First-principles data

Formula; Space group; System; Method; Remark; Result; experimental value
VW; Cmmm; -2% biaxial strain in the (001) plane; DFT (r2SCAN); doubtful: it includes the strain energy of another functional's geometry; total energy per atom referenced to zero strain 23.01 meV per atom; -
AlGaSb₂; #8; -; DFT (LDA); doubtful: the gap is so narrow that the bands may be inverted; me* 0.07 m₀; -
Ba2SrTi3O9; Amm2; -; mBJ; -; me* 0.93 m₀; -
Al₆Cu₂NiRu₃; #65; uniaxial [010] strain of -3.6%; rev-vdW-DF2; -; mean density of states in a window of roughly ±0.4 eV centred on EF 0.310 states/eV per atom; -
Co₃Fe₄Ni; #139; (100) biaxial strain, ε = -1.2%; DFT-PBE; -; "mean density of states in a window of roughly ±0.2 eV centred on EF 1.038 states/eV per atom; spin polarisation near the Fermi level -70.21 %; max. atomic spin moment ms 2.766 μ_B; total energy per atom referenced to zero strain 3.796 meV per atom; mean biaxial stress (tension positive) -4.451 GPa"; -
CrMo₆N₈W; #6; (001) biaxial strain, ε = +2%; DFT-PBE; -; mean density of states in a window of roughly ±0.4 eV centred on EF 0.480 states/eV per atom; -
zirconium titanate; #13; -; DFT (r2SCAN); -; calculated band gap 3.25 eV; ZrTiO4 (alloy, Pbcn): band gap 3.65 eV (diffuse reflectance at room temperature)
face-centered cubic gold; -; -; DFT-PBE; doubtful; "C11 154.8 GPa; C12 133.1 GPa; Hill-averaged Poisson ratio 0.437; vL (polycrystal) 3.008 km/s"; C11 186 GPa (single crystal, 298 K, adiabatic), C12 163 GPa (single crystal, 300 K), Poisson's ratio 0.42 (hard drawn), longitudinal speed of sound 3.39 km/s